DFT results

Na₃SrNiGe [#11] | r2SCAN | density: 2.64 g cm⁻³ | energy above the convex hull of competing phases: 65 meV per atom | cohesive energy per atom: 2.47 eV per atom | DOS(EF): 0.52 per eV per atom
Ti₃Sb [#223] | r2SCAN | V/N: 17.9 A^3/atom; vs experimental value: volume 17.76 Å³/atom (diffraction)
LaRu₂As₂ [#139] | r2SCAN+rVV10 | V/N: 18.8 A^3/atom
CsClF₂ [#166] | HSE06 | static dielectric constant ε0: 8.6
As₈O₁₁ [#1] | an independent-particle absorption spectrum (r2SCAN, shifted to G0W0's gap) | birefringence at 230 nm: 0.153 | refractive index at 230 nm: 2.15 | theoretical absorption onset relative to the band gap: 0.18 eV
RbAg₃Te₂ [#12] | r2SCAN+rVV10 | theoretical band-gap energy: 0.57 eV
Hg₂ICl [#107] | r2SCAN+D4 | magnetization M: 0.00 μB/atom
YBiO2Se [I4mm] | r2SCAN | high-frequency dielectric constant: 7.61 | wavenumber of the lowest optical phonon at the Γ point: 69 cm-1 | highest zone-centre phonon wavenumber with the longitudinal-optical (LO) correction: 549 cm-1 | mean wavenumber of the polar vibrational modes: 82 cm-1
YNiSi₃ [#65], wavelength: 200, thickness: 10 | r2SCAN | b* component in CIE L*a*b* color space: 0.00 | C*ab: 0.00 | solar absorptance of a flat surface: 47 % | daylight transmittance at a film thickness of 10 nm: 22 % | hyperbolic bandwidth: 0.00 eV | difference in %R between polarizations (λ = 200 nm): 9 points
YbMg(CO₃)₂ [#148], compare: mixture | RPBE | volume V from the Hammer–Hansen–Nørskov functional (RPBE): 11.74 A^3/atom | ΔEf (RPBE): -1.954 eV per atom
Na₂TlAlTe₄ [#121] | r2SCAN+rVV10 | density: 5.45 g cm⁻³ | cohesive energy per atom: 2.95 eV per atom
LiMgSb [#62] | r2SCAN | high-frequency dielectric constant: 9.39
YAg₂ [#139] | r2SCAN+rVV10 | current spin polarisation (positive for majority spin): 0.0 % | square root of the Fermi-surface average of v_F²: 6.72 10⁵ m/s | minimum directional plasma frequency: 4.33 eV | ρλ product: 16.4 10⁻¹⁶ Ω m² | best-axis ρλ product: 15.8 10⁻¹⁶ Ω m² | highest ρλ among the transport axes: 17.7 10⁻¹⁶ Ω m²
Ba₂MgMoN₄ [#4] | r2SCAN with independent particles and HSE06's gap, where absorption reaches 1 per μm (remark: by direct transitions alone, 0.07 eV above the indirect gap) | E(α = 1 μm⁻¹): 3.70 eV
CaPb₂S₃ [#164] | r2SCAN | V/N: 25.6 A^3/atom
KLiTiO₃ [#15] | HSE06 | magnetization M: 0.00 μB/atom